Computed values

* Nb2CN(11-20) slab [R-3m, no. 166], 7.9 Å slab: r2SCAN surface energy γ 2.85 J m⁻²
* Cu2AlGaS4 [I-4, no. 82], Al_Ga (q = 0) center, supercell of 32 atoms: r2SCAN+rVV10 calculated largest energy gap near the Fermi level 1.769 eV, calculated energy gap between occupied and unoccupied states 1.769 eV
* Ca2ZnN2 [I4/mmm, no. 139]: PBEsol calculated largest energy gap near the Fermi level 0.666 eV, calculated energy gap between occupied and unoccupied states 0.666 eV [expt.: band gap = 1.6 eV (crystalline Ca2ZnN2, powder)]
* Sn2SiGeO8 [Immm, no. 71]: PBEsol+D3(BJ) hole conductivity effective mass (directional harmonic mean) 1.335 m_0, alloy formation enthalpy from the Cmmm parent compounds SnGeO4 and SnSiO4 3.819 meV atom⁻¹
* Al2InGa2Sb5 [C2]: PBEsol hole conductivity effective mass (directional harmonic mean) 0.080 m_0, alloy formation enthalpy from the C2 parent compounds In3Ga2Sb5 and Al3Ga2Sb5 0.722 meV atom⁻¹
* B2 FeCo(110) slab [Pm-3m, no. 221], 4.0 Å slab: LDA D(E) averaged from about 0.2 eV below to about 0.2 eV above E_F 0.822 states/eV per atom, near-E_F spin polarization -57.17 %, largest single-site spin moment (m_max) 2.959 μ_B
* ScVSi2 [Pmn21], (100) surface, 3.6 Å film: PBE workfunction 4.15 eV
* Be4Te3Se [P-43m, no. 215]: GW (G0W0 from PBE) calculated electronic band gap 2.72 eV